Simulation summary

| Formula | Space group | System | observed | Theory | Result |
|---|---|---|---|---|---|
| cubic GeSi<sub>26</sub>C<sub>27</sub> (110) surface | F-43m | - | - | DFT (r2SCAN) | surface formation energy 3.19 J m⁻² |
| tetragonal BaMnPF | P4/nmm | - | - | hybrid DFT (HSE06) | calculated E<sub>gap</sub> 1.90 eV |
| monoclinic ZnTiTa<sub>2</sub>O<sub>8</sub> | P2 | - | - | DFT (r2SCAN) | shear modulus μ 77 GPa; Young's modulus E 203 GPa |
| tetragonal BaAgTe<sub>2</sub> | P4/nmm | - | - | DFT (r2SCAN) | theoretical density 6.49 g/cm3; energy relative to the most stable decomposition products 44 meV/atom; energy of cohesion 3.44 eV per atom; total density of states (TDOS) at E<sub>F</sub> 0.12 per eV per atom |
| InS | Pnnm | - | band gap 1.9 eV (orthorhombic) | an optimally tuned hybrid with spin-orbit coupling | calculated E<sub>gap</sub> 2.32 eV |
| 2H-AgGaO<sub>2</sub> | - | - | AgGaO2 (3-layer polytype, R-3m): bulk modulus 169 GPa (powder, synchrotron XRD to 9.7 GPa) | r2SCAN+rVV10 | incompressibility 166 GPa |
| orthorhombic FeSiB (151) surface | Cmcm | - | - | DFT (r2SCAN) | surface formation energy 0.97 J m⁻² |
| boron carbide (B<sub>13</sub>C<sub>2</sub>) | - | (0001) facet | - | DFT (r2SCAN) | surface formation energy 2.54 J m⁻² |
| orthorhombic Co<sub>3</sub>Be<sub>5</sub> (112) surface | Cmmm | spin-restricted | - | DFT (r2SCAN) | vacuum work function 4.79 eV |
| triclinic Mg<sub>8</sub>Cd<sub>15</sub>SiS<sub>24</sub> (010) surface | P1 | - | - | DFT (r2SCAN) | surface formation energy 0.34 J m⁻² |
| orthorhombic Ca<sub>2</sub>SnO<sub>4</sub> | Pbam | H interstitial defect (H<sub>i</sub>) | - | DFT (r2SCAN) | H–host binding energy for a single guest atom -1.89 eV; relaxation volume of one H interstitial 10.5 Å^3; ΔM<sub>tot</sub> of the cell on adding one H atom 1 μ_B |
| tetragonal CuHg<sub>2</sub>InS<sub>4</sub> | I-4 | neutral Cu vacancy (V<sub>Cu</sub>), Cu-rich chemical potentials | - | DFT (r2SCAN) | defect formation energy 1.13 eV |